First-principles data

r2SCAN gives CsCuThSe2S (Cmcm, orthorhombic) a K0 of 32 GPa. HSE06 predicts that ordered PtSe0.5S0.5 (P-4m2, tetragonal) has an enthalpy of formation of -0.55 eV per atom. r2SCAN predicts that Ac2Be2O5 (C2/c, monoclinic) has an enthalpy of formation of -3.33 eV per atom. r2SCAN+rVV10 predicts that Ge2TeSe (R-3m) has a K0 of 59 GPa. In the lab, Ge2TeSe (alloy, R3m) shows a bulk modulus of 43 GPa (synchrotron powder XRD in a diamond anvil cell). r2SCAN predicts that ScTc4As2 (P42/mnm) has a crystallographic density Dx of 8.81 g/cm3, an E_compound − E_competing phases of 72 meV/atom, a cohesive energy (E_coh) of 5.43 eV per atom and a total DOS at the Fermi energy of 0.43 per eV per atom. r2SCAN predicts that V_Ag⁰ in Ag3SnGe4P6 (I-42m, tetragonal) has a M_tot(with vacancy) − M_tot(pristine) of 0.00 Bohr magnetons. r2SCAN predicts that Ni30OsSi9 (I4/m, tetragonal) has a shear modulus of 114 GPa and an elastic modulus (E) of 296 GPa. r2SCAN+rVV10 predicts that Cd2SiS4 (Pnma, orthorhombic) has a crystallographic density Dx of 4.15 g/cm3, an E_compound − E_competing phases of 16 meV/atom and a cohesive energy (E_coh) of 3.59 eV per atom. HSEsol predicts that Bi16Ge2Si10O47(O2) (P1, triclinic) has a calculated electronic band gap of 4.99 eV. r2SCAN+rVV10 predicts that RbMnAs (P4/nmm) has a crystallographic density Dx of 4.56 g/cm3, an E_compound − E_competing phases of -138 meV/atom and a cohesive energy (E_coh) of 3.11 eV per atom. r2SCAN+rVV10 gives a (102) slab of famatinite Cu3SbS4 a specific surface energy of 0.48 J/m^2. r2SCANh predicts that CaPd3O4 (Cmmm, orthorhombic) has an enthalpy of formation of -1.28 eV per atom. r2SCAN predicts that YOs (Pm-3m, cubic) has a V/N of 19.7 A^3/atom. r2SCAN+rVV10 gives lead pyrotantalate (Cmmm, orthorhombic) an enthalpy of formation of -2.36 eV per atom. r2SCAN predicts that Ta3VP4 (Pmm2, orthorhombic) has a V/N of 15.2 A^3/atom. r2SCAN gives BaLa2NiO5 (I4/mcm, tetragonal) a largest atomic magnetic moment of 1.49 Bohr magnetons, a μ0M of 0.00 T and an energy of the lowest non-ferromagnetic order relative to the ferromagnetic state of -1 meV per magnetic atom.